Calculations on a neutral H interstitial in Hf2Ta3C5 (C2/m) (30-atom cell, from the pure elements) with PET-OMAD-S (machine-learned potential) yield a defect formation enthalpy ΔH$_{f}$ of 0.96 eV.
Calculations on S$_\text{N}$ (site 3 of 4) in Ge$_{3}$N$_{4}$ (P31c) (1 in 16) with MACE-MPA-0 (machine-learned potential) yield a ΔE$_{sub}$ of 1.56 eV.
Calculations on the (100) surface of LaTeF (P4/nmm) (10.6 Å film) with PBE+D3(BJ) yield an ionization energy of 4.25 eV.
Calculations on the (10$\bar{1}$1) surface of BaCd$_{2}$Sb$_{2}$ (P$\bar{3}$m1) (7.3 Å film) with PBEsol yield a theoretical direct band gap of 0.833 eV.
With PBE, we obtain for Y$_\text{Sc}^{0}$ in Y$_{2}$Sc$_{2}$InN$_{5}$ (C2/m) (30-atom cell) a theoretical widest gap in the density of states around E$_{F}$ of 0.748 eV and a theoretical HOMO-LUMO gap of 0.748 eV.
With HSE06@PBE, we obtain for the (001) surface of BaCO3 (Pnma) (8.9 Å film) an electron affinity χ of 0.56 eV.
Calculations on Sb$_{4}$AsPS$_{4}$ (Cm) with PET-OMAD-S (machine-learned potential) yield a mean atomic volume of 22.9 Å^3/atom.
Calculations on a neutral Pd-on-Si antisite (next to 6 Co, 1 Pd and 6 Si) in Co3PdSi4 (R3) (32-atom cell) with PBEsol (remark: doubtful: the average over energy may be far from the value at the Fermi level itself, and can even change the other way) yield a mean density of states in a window of roughly ±0.4 eV centred on E$_{F}$ of 0.371 states/eV per atom.
Calculations on the (10-10) surface of CdS (P63/mmc) (9.9 Å film) with PBEsol yield a theoretical energy gap of 0.69 eV. Experiment gives bulk CdS (greenockite, P63mc) a band gap of 2.4 eV.
With PBEsol, we obtain for cubic ZnSe a mean atomic volume of 22.3 Å^3/atom. Experimentally, it has a volume of 22.76 Å³/atom (diffraction).
With PBE+rVV10L, we obtain for the (11$\bar{2}$0) surface of CaZrSb$_{2}$ (R$\bar{3}$m) (8.4 Å film) (remark: doubtful: it includes the strain energy of another functional's geometry) a surface energy per unit area of 0.94 J m⁻².
With PBE, we obtain for SnSi3O8 (P2/m) a cell parameter a of 4.351 Å, a lattice constant b of 2.833 Å, a unit-cell parameter c of 8.854 Å, a crystal density of 5.035 g cm⁻³, a mean nearest-neighbour distance of 1.828 Å and an average bond length from Sn to its 6 closest atoms of 2.037 Å.
With LDA, we obtain for Mo$_{3}$Re (P4/mmm) an elastic constant C$_{33}$ of 517.0 GPa, an elastic constant C$_{44}$ of 131.0 GPa and a ν$_{VRH}$ of 0.316.
Calculations on H$_\text{i}^{0}$ in CuAu-ordered GaAlN$_{2}$ (32-atom cell) with PBEsol yield a maximum atomic displacement in the host lattice of 0.279 Å.
Calculations on the (100) surface of CuInSe2 (Pmn21) (6.2 Å film) with HSE06 yield an electron affinity χ of 4.24 eV. Measurements on CuInSe2 (chalcopyrite, I-42d) find an electron affinity of 4.58 eV (300 K).
With PET-MAD-S 1.6 (machine-learned potential), we obtain for the (11$\bar{2}$0) surface of AuGaTe$_{2}$ (P3m1) (4.4 Å film) a surface energy per unit area of 0.09 J m⁻².
Calculations on the (010) surface of PtNiGe2 (P21/m) (7.2 Å film) with PET-OMat-S (machine-learned potential) yield a surface energy per unit area of 1.13 J m⁻².
Calculations on the (110) surface of B1 CaTe (8.9 Å film) with LAK yield an electron affinity χ of 2.57 eV. Experiment gives CaTe (Fm-3m) an electron affinity of 3.53 eV (temperature dependence of conductivity and thermionic emission).
With PBE, we obtain for the (110) surface of TiAu$_{4}$ (I4/m) (9.1 Å film) a mean density of states in a window of roughly ±0.2 eV centred on E$_{F}$ of 0.787 states/eV per atom.
With PBE, we obtain for the (100) surface of SnSiO4 (P21) (9.3 Å film) a mean nearest-neighbour distance of 1.701 Å, a film thickness measured between the outermost atomic centers of 7.117 Å and a minimum nearest-neighbour distance of 1.613 Å.
Calculations on v$_\text{O}^{0}$ (next to 4 Zr) in HfZr$_{4}$O$_{10}$ (I4/m) (45-atom cell) with PBE yield a theoretical HOMO-LUMO gap of 0.000 eV.
With revPBE, we obtain for a sheet of CrI2Cl a largest atomic spin magnetic moment of 3.342 μ_B.
Calculations on the (100) surface of Ru$_{2}$GeSi (P2$_{1}$) (4.8 Å film) with PBE yield a surface energy per unit area of 1.66 J m⁻².
With SevenNet-l3i5 (machine-learned potential), we obtain for v$_\text{F}^{0}$ (site 2 of 5) in Sr$_{3}$CaHF$_{7}$ (Amm2) (24-atom cell, from the pure elements) a defect formation enthalpy ΔH$_{f}$ of 6.33 eV.